Computed values

formula; space group; system; method; V/N [A^3/atom]; lab value
zinc blende boron monophosphide; F-43m; -; PBE+D4; 11.4; volume 11.77 Å³/atom (diffraction)
NbMo3; Cmmm; -; LDA; 15.6; -
titanium diantimonide; I4/mcm; (001) plane strained biaxially by +1.5%; PET-OMat-S (machine-learned potential); 22.4; unstrained TiSb2 (I4/mcm): volume 21.51 Å³/atom (293 K, diffraction)
AuCu3-type YPd3; -; -; PBEsol; 16.7; volume 16.74 Å³/atom (diffraction)
ordered YSc0.5In0.5N2; P4mm; -; r2SCAN; 13.5; -
NiAg; I4_1/amd; -; PBEsol; 13.5; -
perovskite potassium metatantalate; -; (001) plane strained biaxially by -2%; LAK; 12.5; unstrained KTaO3 (Pm-3m): volume 12.69 Å³/atom (298 K, diffraction)
GaAl2Sb2As; I-4m2; -; PET-OMAD-S (machine-learned potential); 26.7; -
BeZnSe2; R3m; -; WC; 19.6; -
rock salt caesium iodide; -; -; PBEsol; 55.9; CsI (Pm-3m): volume 47.62 Å³/atom (diffraction)
φ-AgIn2; I4/mcm; at 4 GPa; PBE; 22.2; AgIn2 (I4/mcm) at ambient pressure: volume 22.17 Å³/atom (diffraction)
CuSn3; P4/mmm; -; r2SCAN; 22.8; -
rock salt burnt lime; -; at 12 GPa; LDA; 12.1; CaO (Fm-3m) at ambient pressure: volume 13.95 Å³/atom (298 K, diffraction)
Li5Mg3; Cmmm; -; MEAM (force field); 20.0; -
breithauptite (NiSb); P63/mmc; -; SCAN; 16.8; volume 17.22 Å³/atom (diffraction)
TiTaCu2; P4/mmm; -; PBEsol; 14.2; -